Benchmark for GdAuCu4 (F-43m)

Lattice constant a
- experiment: 7.143 Å (polycrystal, 295 K, powder X-ray diffraction)
- experiment: 7.138 Å (AuBe5 type, 298 K, annealed at 500 C, value read from a graph, X-ray powder diffraction)
- calculated, PBEsol: 7.04 Å